Simulation summary

When the Mössbauer hyperfine parameters of 197Au in orthorhombic Au1 La1 O1 Te1 (No. 67) is calculated with DFT-r2SCAN, the QS(Au) is -3.03 mm/s, the Au-site V_zz is -28.0 ×10²¹ V/m² and the EFG asymmetry parameter η at the Au site is 0.37.
We ran DFT-r2SCAN on orthorhombic Li1 O4 Rb2 V1 (No. 36) (at 300 K) and found that its frequency below which phonons contribute 90% of κ_L in 100 nm grains is 316 1/cm.
When orthorhombic Cd1 Cu2 Ge1 S2 Se2 (No. 42) is calculated with HSE06+SOC, the Seebeck coefficient α at 600 K without doping is -668 μV K⁻¹ and the Seebeck coefficient α at 900 K without doping is -433 μV K⁻¹.
When the Mössbauer hyperfine parameters of 197Au in orthorhombic Au1 Co1 Ti3 (No. 63) is calculated with DFT-r2SCAN, the QS(Au) is -1.55 mm/s, the Au-site V_zz is -14.4 ×10²¹ V/m² and the EFG asymmetry parameter η at the Au site is 0.26.
We ran GW (G0W0 from r²SCAN) on stephanite (Ag5SbS4) and found that its calculated E_g is 1.61 eV. In experiments on Ag5SbS4 (Cmc21), the band gap is 1.62 eV (stephanite, powder, diffuse reflectance spectroscopy).
We ran DFT-r2SCAN on triclinic ordered NiPSe1.5S1.5 (No. 1) and found that its AFM–PM transition temperature T_N is 120 K, its magnetic transition temperature (MFA) is 225 K, its width of the magnon spectrum is 72 meV, its maximum spin wave speed c_max is 43 km/s and its minimum spin-wave velocity is 5.3 km/s.
When a tetragonal Hf3Ge2(100) contact on orthorhombic CsPbBr3(010) is calculated with r²SCAN+rVV10 with HSE06 band edges (remark: this method failed a lab check: a barrier's change between two metals on one substrate), the Φ_Bn is 0.71 eV.
We ran r²SCAN shifted to the HSE06 gap on orthorhombic K1 Ni1 Pa1 S3 (No. 63) and found that its direct contribution to the absorption coefficient at 589 nm is 19 per μm.